{"compound": "Mg3NSb", "space_group": "Pm-3m", "system": "+0.8% biaxial strain in the (001) plane", "method": "TASK", "calculated E_g^dir [eV]": 1.968, "expt.": "Mg3NSb (Pm-3m): smallest direct gap 1.3 eV (film, 295 K, optical absorption onset)"}
{"compound": "MgCuPdZn", "space_group": "F-43m", "method": "PBEsol", "remark": "without LO-TO splitting", "maximum zone-center phonon frequency (no LO-TO splitting) [1/cm]": 291}
{"compound": "NbTi2C2N", "space_group": "Amm2", "method": "r2SCAN", "lowest optical-branch frequency at the BZ center (negative for an imaginary mode) [1/cm]": -33.63}
{"compound": "HfWZn4", "space_group": "F-43m", "method": "r2SCAN", "average volume per atom [Å³/atom]": 14.7}
{"compound": "Ag2HgZrS2TeSe", "space_group": "P1", "method": "TASK", "calculated E_g^dir [eV]": 0.993}
{"compound": "ZnGa₂SiP₄", "space_group": "I-42m", "method": "HSE06", "calculated energy gap [eV]": 2.17}
{"compound": "Cs4OBrI", "space_group": "I4mm", "method": "r2SCAN", "CBM effective mass [m₀]": 0.40}
{"compound": "InGaS₂", "space_group": "R3m", "method": "HLE17", "direction-averaged hole mass m_h (harmonic mean) [m₀]": 0.511}
{"compound": "Li₂InAlSeS₃", "space_group": "P1", "method": "r2SCAN", "static k value": 7.3}
{"compound": "Sc2NO", "space_group": "C2/m", "method": "MACE-MPA-0 (machine-learned potential)", "average volume per atom [Å³/atom]": 11.3}
{"compound": "BaAuGe", "space_group": "P6₃/mmc", "method": "OFR2", "electronic DOS in a window of about ±0.2 eV centered on the Fermi energy [states/eV per atom]": 0.822}
{"compound": "Na₂ScInBr₆", "space_group": "R3", "method": "r²SCAN+SOC", "average volume per atom [Å³/atom]": 31.7}
{"compound": "BaCdO₂", "space_group": "P3₁21", "method": "LDA", "remark": "doubtful: it includes the strain energy of another functional's geometry", "ΔE_f [eV/atom]": -2.07}
{"compound": "rutile germanium oxide", "space_group": "P4₂/mnm", "system": "[001]–[110] shear strain: +1.5%", "method": "PBEsol", "static k value": 14.1, "expt.": "unstrained GeO2 (P42/mnm): static permittivity 14.5 (single crystal, in the basal plane, infrared reflectance)"}
{"compound": "La₂BiSb", "space_group": "P4/mmm", "method": "r²SCAN+rVV10", "average volume per atom [Å³/atom]": 35.6}
{"compound": "WMo₂STe₄Se", "space_group": "Cm", "method": "rVV10", "remark": "doubtful", "CBM effective mass [m₀]": 0.67}